DFT results

compound & symmetry & experiment & functional & V/N [A^3/atom] \\
\hline
LiPdH3 & P6/mmm, no. 191 & - & DFT-r2SCAN & 9.3 \\
MgGa2Si2O8 & Cmce, no. 64 & - & DFT-r2SCAN & 9.8 \\
BiPO4 & I41/a, no. 88 & BiPO4 (P21/m): volume 13.44 Å³/atom (diffraction) & DFT-r2SCAN & 11.8 \\
MgSnSb2 & P-4m2, no. 115 & - & DFT-r2SCAN & 34.7 \\
NaInO2 & R-3m, no. 166 & - & r²SCAN+rVV10 & 12.2 \\
MoPt & Pmma, no. 51 & - & DFT-r2SCAN & 15.1 \\
monoclinic wolframite ScNbO4 & - & - & r²SCAN+rVV10 & 11.5 \\
Bi4Re2O13 & Pc, no. 7 & - & r²SCAN+rVV10 & 16.3 \\
Cs2PdCl6 & Fm-3m & - & r²SCAN+rVV10 & 28.8 \\
Hg6In5 & P4/mmm, no. 123 & - & DFT-r2SCAN & 26.2 \\
K2AuBi & Cmcm & - & r²SCAN+rVV10 & 34.2 \\
OsGa2 & I4/mmm & - & DFT-r2SCAN & 14.1 \\
Sr4Ga(CN2)N3 & P21/c, no. 14 & volume 16.73 Å³/atom (150 K, diffraction) & DFT-r2SCAN & 16.8 \\
SrSbIF5 & P21/c, no. 14 & - & r²SCAN+rVV10 & 19.5 \\
W3MoTe8 & P-6m2 & - & r²SCAN+D4 & 25.9 \\
PbCO3 & R-3c, no. 167 & PbCO3 (Pnma): volume 13.50 Å³/atom (diffraction) & DFT-HSE06 & 15.0 \\
Gd2S3-type Sc2O3 & Pnma, no. 62 & Sc2O3 (Ia-3): volume 11.80 Å³/atom (diffraction) & DFT-r2SCAN & 10.3 \\
ZnP2S3 & P-1, no. 2 & - & r²SCAN+rVV10 & 20.4 \\
RbLaO2 & R-3m, no. 166 & volume 19.82 Å³/atom (diffraction) & DFT-r2SCAN & 19.8 \\
BeICl & P42/nmc & - & r²SCAN+rVV10 & 26.5 \\
ZnNbOCl4 & Cm & - & r²SCAN+rVV10 & 21.6 \\
PdIn & P6/mmm, no. 191 & - & DFT-r2SCAN & 20.3 \\
SrRh2SbAs & I4mm, no. 107 & - & DFT-r2SCAN & 21.6 \\
RaAgCoF6 & F-43m, no. 216 & - & r²SCAN+U & 14.5 \\
LiCdInSe3 & Cm, no. 8 & - & r²SCAN+rVV10 & 26.6 \\
Ag2SrSnS4 & I222, no. 23 & - & DFT-r2SCAN & 24.0 \\
Cs2CaGeF6 & Fm-3m, no. 225 & - & DFT-HSE06 & 18.7 \\
SbICl2 & Immm, no. 71 & - & optB88-vdW & 33.6 \\
KPd3HgS2 & R-3m & - & DFT-r2SCAN & 23.8 \\
LiSr2Fe2N3 & C2/c & - & DFT-r2SCAN & 15.3 \\
BiPoI & P3m1, no. 156 & - & r²SCAN+rVV10 & 39.2 \\
Ca11Si4O18S & I4/mmm & Ca11Si4O18S (I-4m2): volume 14.18 Å³/atom (diffraction) & DFT-r2SCAN & 14.1 \\